DFT results

| Formula | Symmetry | Case | measured | Functional | Remark | Result |
|---|---|---|---|---|---|---|
| RbMnSb | P4/nmm | - | a = 4.717 Å (powder, 9.9 K, neutron diffraction) | GGA-PBEsol | not the ground state | a 4.613 Å; lattice parameter c 8.502 Å; mass per unit volume 4.812 g cm⁻³; mean nearest-neighbour distance 3.006 Å; smallest interatomic separation 2.712 Å |
| aluminium niobate | I$\bar{4}$m2, no. 119 | - | - | r²SCAN | - | a 3.803 Å; lattice parameter c 9.463 Å |
| wurtzite beryllium selenide | P6$_{3}$mc, no. 186 | - | BeSe (zincblende, F-43m): density = 4.32 g/cm³ (calculated (X-ray) density) | GGA-PBE | - | a 3.656 Å; lattice parameter c 6.027 Å; mass per unit volume 4.189 g cm⁻³; mean nearest-neighbour distance 2.243 Å; smallest interatomic separation 2.243 Å |
| ReO3 | P6322 | Nb substituting for Re, under +1.5% of biaxial strain in the (0001) plane, 25% Nb | - | GGA-PBEsol | - | a 4.920 Å; lattice parameter c 4.478 Å; ⟨d$_{NN}$⟩ (dopant site, 6-fold coordination) 1.972 Å; ΔV/V (per-atom volumes) 1.823 % |
| KAlGeO4 | P31c | Si substituting for Al, 25% Si | - | GGA-PBEsol | - | a 5.283 Å; lattice parameter c 8.841 Å; ⟨d$_{NN}$⟩ (dopant site, 4-fold coordination) 1.639 Å; ΔV/V (per-atom volumes) -0.781 % |
| α-CdSO4 | Pmn21 | P substituting for O (site 3 of 3), 1 in 16 | - | GGA-PBEsol | - | a 6.658 Å; unit-cell parameter b 4.786 Å; lattice parameter c 4.948 Å; average distance from the dopant site to its nearest neighbor 2.111 Å; ΔV/V (per-atom volumes) 7.067 % |
| CuZnO$_{2}$ | P3m1, no. 156 | Cl substitutional on O (site 2 of 6), sublattice concentration 1/18 | - | r²SCAN | - | a 3.227 Å; lattice parameter c 15.87 Å; ⟨d$_{NN}$⟩ (dopant site, 4-fold coordination) 2.393 Å; ΔV/V (per-atom volumes) 3.572 % |
| rock salt cadmium sulphide | - | - | a = 5.464 Å (powder) | r²SCAN | - | a 5.459 Å |
| Ba$_{3}$Sr$_{3}$P$_{4}$O$_{16}$ | C2/m, no. 12 | N substitutional on O (site 1 of 6), sublattice concentration 1/16 | - | GGA-PBEsol | - | a 14.02 Å; unit-cell parameter b 5.504 Å; lattice parameter c 9.571 Å; average distance from the dopant site to its nearest neighbor 1.626 Å; ΔV/V (per-atom volumes) 1.222 % |
| GeSb$_{2}$Se$_{2}$Te$_{2}$ | R3m, no. 160 | - | - | rev-vdW-DF2 | - | a 4.147 Å; lattice parameter c 40.12 Å; mass per unit volume 6.081 g cm⁻³; mean nearest-neighbour distance 2.884 Å; average interlayer distance d 13.37 Å |
| TiSnSSe$_{3}$ | Pm, no. 6 | As substitutional on Se (site 1 of 3), As doping level: 16.7% | - | r2SCAN+D3(BJ) | - | a 6.608 Å; unit-cell parameter b 3.688 Å; lattice parameter c 6.588 Å; ⟨d$_{NN}$⟩ (dopant site, 3-fold coordination) 2.637 Å; ΔV/V (per-atom volumes) 6.475 % |
| SiGe | P63mc | Sb substituting for Ge (site 1 of 2), 1 in 16 | - | GGA-PBEsol | - | a 3.947 Å; lattice parameter c 12.88 Å; ⟨d$_{NN}$⟩ (dopant site, 4-fold coordination) 2.593 Å; ΔV/V (per-atom volumes) 1.417 % |
| HfTaC$_{2}$ | P4/mmm, no. 123 | F substitutional on C (next to 2 Hf and 4 Ta), sublattice concentration 1/16 | - | r²SCAN | - | a 3.236 Å; lattice parameter c 4.529 Å; ⟨d$_{NN}$⟩ (dopant site, 6-fold coordination) 2.474 Å; ΔV/V (per-atom volumes) 1.295 % |
| ordered Ga$_{0.5}$Al$_{0.5}$P | Pmc2$_{1}$, no. 26 | Ge substitutional on P (site 1 of 2), sublattice concentration 1/16 | - | GGA-PBEsol | - | a 3.835 Å; unit-cell parameter b 6.689 Å; lattice parameter c 6.381 Å; ⟨d$_{NN}$⟩ (dopant site, 4-fold coordination) 2.419 Å; ΔV/V (per-atom volumes) 0.818 % |
| Sn2GeSi | R3m | - | - | GGA-PBE | - | a 4.310 Å; lattice parameter c 21.63 Å |
| Hf2ZrC3 | Immm | B substituting for C (site 2 of 2), 1 in 15 | - | GGA-PBE | - | a 3.308 Å; unit-cell parameter b 4.679 Å; lattice parameter c 9.923 Å; ⟨d$_{NN}$⟩ (dopant site, 6-fold coordination) 2.381 Å; ΔV/V (per-atom volumes) 0.663 % |